| formula | symmetry | system | experiment | theory | remark | result |
|---|---|---|---|---|---|---|
| Cd2SPo | I-42d | - | - | GGA-PBEsol | - | C$_{44}$ 20.29 GPa; ν$_{VRH}$ 0.367; longitudinal sound speed in the polycrystalline material 3.190 km s⁻¹; transverse wave speed c$_T$ in a polycrystalline solid 1.462 km s⁻¹; Debye temperature derived from elastic moduli 157.3 K |
| Cd1 S2 Sn1 | #12 | (001)-plane biaxial strain: +2.4% | - | r²SCAN | doubtful: the gap is so narrow that the bands may be crossed or inverted | calculated direct gap E$_g$,dir 0.815 eV |
| In2Ga2PAs3 | P3m1 | - | - | HSE | - | calculated direct gap E$_g$,dir 0.557 eV |
| Po1 Se8 Te3 | #5 | - | - | rVV10 | - | calculated band gap 0.34 eV |
| zinc-blende ZnSe | #216 | +3% strain along the [111] axis, no transverse cell relaxation | unstrained ZnSe (sphalerite, F-43m): band gap = 2.58 eV (at Γ) | r²SCAN | - | calculated band gap 1.67 eV |
| Ba2 O6 Ta1 Ti1 | #225 | - | - | r²SCAN | - | frequency of the lowest Γ-point optical mode (negative values denote imaginary frequencies) 127.6 cm^-1 |
| SiO2 | P21/c | -1.6% biaxial strain in the (001) plane | unstrained SiO2 (P3221): volume = 12.54 Å³/atom (diffraction) | Vashishta (force field) | - | volume per atom 13.5 Å3/atom |
| Fe3 V1 Zr2 | #166 | pressurized to 16 GPa | - | r2SCAN+rVV10 | doubtful | density of states N(E) averaged over approximately E$_F$ ± 0.2 eV 0.716 states/eV per atom; spin polarisation of the electronic states near the Fermi level 18.24 %; highest spin moment of any atom 1.948 Bohr magnetons |
| Ge1 Pd1 Ti1 | #189 | uniaxial [11$\bar{2}$0] strain of +0.5% | - | PET-OMat-S (machine-learned potential) | - | frequency of the lowest Γ-point optical mode (negative values denote imaginary frequencies) 68.07 cm^-1 |
| Ba1 Zn1 | #63 | - | - | N12 | - | volume per atom 34.6 Å3/atom |
| ZnIn2 | Cmmm | - | - | HSE | doubtful: it includes the strain energy of another functional's geometry | heat of formation 0.10 eV/atom |
| Ta2MoN3 | R32 | -1% uniaxial strain along [0001] | - | r2SCAN+SOC | - | density of states N(E) averaged over approximately E$_F$ ± 0.2 eV 0.357 states/eV per atom; E(ε) − E(0) 2.323 meV atom⁻¹; uniaxial normal stress (compression negative) -7.132 GPa |